First-principles data

Compound  Space group  Case  Method  Result  observed
ordered Mg0.5Zn0.5F2  Cmmm, no. 65  -  LDA  density 4.262 g/cm³; mean distance to the nearest neighbour 1.964 Å; lattice constant a 6.485 Å; lattice constant b 6.515 Å; lattice constant c 3.056 Å; mean distance from the Mg site to its 6 nearest neighbours 1.966 Å  -
sodium vanadium oxide (NaVO2)  C2/m, no. 12  -  GGA-PBE  density 4.211 g/cm³; mean distance to the nearest neighbour 2.111 Å; lattice constant a 5.192 Å; lattice constant b 2.942 Å; lattice constant c 5.746 Å; β of the conventional cell 107.9 °  a = 5.222, b = 2.975, c = 5.649 Å (powder, 20 K, diffraction, on the paper's own axes)
Sn3Bi2  Pn-3m  -  GGA-PBE  density 6.579 g/cm³; mean distance to the nearest neighbour 3.166 Å; lattice constant a 7.311 Å; mean distance from the Sn site to its 4 nearest neighbours 3.166 Å  -
manganese palladium titanium oxide (MnPdTi2O6)  R3, no. 146  -  GGA-PBEsol  density 5.504 g/cm³; mean distance to the nearest neighbour 1.930 Å; lattice constant a 5.094 Å; lattice constant c 14.22 Å; mean distance from the Pd site to its 6 nearest neighbours 2.206 Å  -
InB2N2Sb  Cm, no. 8  -  GGA-PBEsol  density 4.982 g/cm³; mean distance to the nearest neighbour 1.723 Å; lattice constant a 9.703 Å; lattice constant b 2.630 Å; lattice constant c 7.763 Å; β of the conventional cell 105.7 °  -
Ba2CrVS6  P-3m1  -  GGA-PBEsol  density 4.505 g/cm³; mean distance to the nearest neighbour 2.532 Å; lattice constant a 6.602 Å; lattice constant c 5.565 Å; mean distance from the Cr site to its 6 nearest neighbours 2.338 Å  -
VWP2Cl2  P-6m2, no. 187  -  PBE+D3(BJ)  density 6.318 g/cm³; mean distance to the nearest neighbour 2.479 Å; lattice constant a 2.930 Å; lattice constant c 13.00 Å; mean distance from the V site to its 6 nearest neighbours 2.445 Å  -
ordered AlSb0.25As0.75  P-43m, no. 215  +1.5% biaxial strain in the (001) plane  GGA-PBEsol  density 3.808 g/cm³; mean distance to the nearest neighbour 2.511 Å; shortest distance from As to its first shell of neighbours 2.496 Å; longest distance from As to its first shell of neighbours 2.498 Å; strain normal to the (001) plane -1.555 %  -
TaMoS2Te2  P-6m2, no. 187  -  PBE+D3(BJ)  density 7.859 g/cm³; mean distance to the nearest neighbour 2.593 Å; lattice constant a 3.365 Å; lattice constant c 12.84 Å; mean distance from the Ta site to its 6 nearest neighbours 2.484 Å  -
K4PbP2  R-3m  -  GGA-PBEsol  density 2.728 g/cm³; mean distance to the nearest neighbour 3.032 Å; lattice constant a 5.598 Å; lattice constant c 28.63 Å; mean distance from the Pb site to its 2 nearest neighbours 2.641 Å  -
wurtzite GaP  -  -  LDA  density 4.280 g/cm³; mean distance to the nearest neighbour 2.330 Å; lattice constant a 3.796 Å; lattice constant c 6.262 Å; shortest distance from Ga to another atom 2.330 Å  GaP (F-43m): density = 4.13 g/cm³ (theoretical density); GaP (P63mc): a = 3.839, c = 6.34 Å (nanostructure, powder X-ray diffraction)
TaSiC2  P3m1, no. 156  -  GGA-PBEsol  density 7.936 g/cm³; mean distance to the nearest neighbour 1.955 Å; lattice constant a 3.196 Å; lattice constant c 5.514 Å; mean distance from the Ta site to its 4 nearest neighbours 2.075 Å  -
titanium tin niobium telluride (TiSnNbTe6)  Cm, no. 8  -  PBE+D3(BJ)  density 6.917 g/cm³; mean distance to the nearest neighbour 2.791 Å; lattice constant a 20.88 Å; lattice constant b 3.748 Å; lattice constant c 6.296 Å; β of the conventional cell 92.73 °  -
calcium aluminum hafnium oxide (CaAl2HfO6)  P4/mmm, no. 123  -  GGA-PBEsol  density 6.340 g/cm³; mean distance to the nearest neighbour 1.960 Å; lattice constant a 3.631 Å; lattice constant c 7.319 Å; mean distance from the Ca site to its 12 nearest neighbours 2.683 Å  -
zinc-blende ZnS  -  -1.2% biaxial strain in the (001) plane  GGA-PBE  density 4.051 g/cm³; mean distance to the nearest neighbour 2.350 Å; shortest distance from Zn to its first shell of neighbours 2.350 Å; longest distance from Zn to its first shell of neighbours 2.350 Å; strain normal to the (001) plane 1.383 %  unstrained ZnS (sphalerite, F-43m): density = 4 g/cm³ (298 K)
indium gallium antimonide (In2GaSb3)  Cmc21, no. 36  -  GGA-PBE  density 5.380 g/cm³; mean distance to the nearest neighbour 2.751 Å; lattice constant a 13.73 Å; lattice constant b 7.932 Å; lattice constant c 7.534 Å; mean distance from the Sb site to its 4 nearest neighbours 2.813 Å  -